Calculated properties

| Compound | Symmetry | System | Method | Remark | Result | expt. |
|---|---|---|---|---|---|---|
| cubic perovskite thallium manganese chloride | Pm$\bar{3}$m | - | PBEsol | - | net spin moment 0.00 Bohr magnetons per atom | - |
| Bi1 F1 S1 | P6$_3$mc | - | HSE06+D3(BJ) | doubtful: it includes the strain energy of another functional's geometry | total-energy difference E − E_Pnma 80.28 meV/atom | - |
| B1 K3 P2 | C2/c | - | SCAN | doubtful: it includes the strain energy of another functional's geometry | enthalpy of formation -0.54 eV/atom | - |
| Fe3 Ta1 | Pm$\bar{3}$m | - | PBEsol | - | DOS within ~0.2 eV of E$_F$ 1.068 states/eV per atom; mean Fermi velocity ⟨v$_F$⟩ 3.355 10⁵ m/s; spin polarisation of the electronic states near the Fermi level -39.65 %; modulus of rigidity (Hill average) 87.06 GPa; VRH Young's modulus 233.7 GPa; single-crystal elastic constant C11 302.9 GPa | - |
| Ba2 F2 Ni1 O2 | I4/mmm | - | r2SCAN | - | net spin moment 0.17 Bohr magnetons per atom | - |
| cobalt(III) bromide | C2/m | - | r2SCAN+rVV10 | - | mass per unit volume 5.141 g cm⁻³; mean NN distance 2.389 Å; unit cell dimension a 6.101 Å; lattice parameter b 10.56 Å; lattice parameter c 6.282 Å; conventional-cell β 107.6 ° | - |
| TaPt6Ge | P4/mmm | - | PET-MAD-S 1.6 (machine-learned potential) | - | single-crystal elastic constant C44 59.73 GPa; Voigt-Reuss-Hill Poisson ratio ν$_{VRH}$ 0.340; speed of sound (longitudinal, polycrystalline) 3.802 km s⁻¹; isotropic aggregate V$_S$ 1.873 km s⁻¹; θ$_D$ from elastic constants 251.0 K | - |
| Cl6 Cs1 Hg1 Tl1 | P312 | +3% uniaxial strain along [11-20], other dimensions held | r2SCAN | - | calculated VBM–CBM gap 2.46 eV | - |
| C$_7$H$_6$IN$_3$O$_4$S$_2$ | P1 | - | r2SCAN+D3(BJ)-ATM | doubtful | electron band mass 4.73 mₑ | - |
| As1 Ni1 V1 | Pnma | +2% uniaxial strain along [100] | HSE06 | - | DOS within ~0.4 eV of E$_F$ 0.289 states/eV per atom; strain energy per atom 3.574 meV/atom; longitudinal stress in uniaxial tension (+) or compression (−) 4.411 GPa | - |
| europium oxybromide | P4/nmm | - | r2SCAN+D3(BJ) | - | DOS within ~0.2 eV of E$_F$ 0.453 states/eV per atom; spin polarisation of the electronic states near the Fermi level 99.93 %; maximum spin magnetic moment on a single atom 5.934 μB | - |
| 2H delafossite silver aluminum oxide | - | +2.25% shear strain between [0001] and [11-20] | HSE06 | - | calculated VBM–CBM gap 2.90 eV | unstrained AgAlO2 (Pna21): band gap = 2.95 eV (powder) |
| Al1 La2 O6 Sc1 | I4/m | on the lattice of La2LuAlO6 | HSE06 | - | strong-absorption onset (α = 10 μm⁻¹) 6.456 eV; optical reflectance for 589 nm light 11.64 %; real part of the complex refractive index at 589 nm 2.035; imaginary part of the refractive index at 589 nm 0.000; real part of the complex refractive index at 193 nm 2.806; imaginary part of the refractive index at 193 nm 0.132 | - |
| ordered In$_{0.4}$Ga$_{0.6}$As$_{0.6}$Sb$_{0.4}$ | R3m | - | PET-OMat-S+D3(BJ) (machine-learned potential) | - | enthalpy of formation -0.12 eV/atom | - |
| Heusler TiCo$_2$Al | Fm$\bar{3}$m | - | rVV10 | - | enthalpy of formation -0.63 eV/atom | formation enthalpy = -220 kJ/mol (powder, 298 K, high-temperature direct synthesis calorimetry) |
| WNi3 | Pmmn | - | PET-OMat-S (machine-learned potential) | - | enthalpy of formation -0.12 eV/atom | - |